Calculated properties

Q: What does GGA-PBE give for hexagonal Co-Zn compound CoZn (No. 191) (in the ferromagnetic phase)?
A: The density of states within about 0.4 eV of the Fermi level is 0.769 states/eV per atom, the spin polarisation near the Fermi level is -46.52 % and the largest spin moment on one atom is 1.363 μB.

Task: estimate the SevenNet-0 (machine-learned potential) result for rhombohedral magnesium zinc oxide (Mg4Zn3O7) (No. 166) (+1.5% uniaxial strain parallel to [1-100]).
Answer: energy relative to the unstrained cell 1.315 meV/atom and uniaxial stress, positive in tension 2.818 GPa

Q: What does GGA-PBE give for WC-type MoP (-1% uniaxial strain parallel to [11-20]) (remark: without LO-TO splitting)?
A: The top optical phonon is 401 cm-1.
When unstrained MoP (P-6m2) is measured, the highest zone-centre phonon is 409 cm⁻¹ (single crystal, Raman at room temperature).

Task: estimate the PBE0@PBE result for a sheet of InTe (+2% biaxial strain in its plane).
Answer: electron affinity 3.8 eV

Task: estimate the HSE06@PBE result for AlInGa2O6 (P-3m1) (-1.5% biaxial strain in the (10-10) plane) (remark: doubtful: the step to a band edge, which was taken from another method's bands, may not hold here).
Answer: calculated band gap 3.7 eV

Task: estimate the PBE+U result for rhombohedral barium chromium tungsten oxide (Ba6Cr2W3O18) (No. 166).
Answer: energy of formation -2.8 eV/atom

Q: What does r²SCAN give for a sheet of Ga2SeS?
A: The energy of formation is -0.7 eV/atom.

Task: estimate the PET-OMAD-S (machine-learned potential) result for rhombohedral hafnium niobium nitride (Hf4NbN5) (No. 166).
Answer: energy of formation -1.8 eV/atom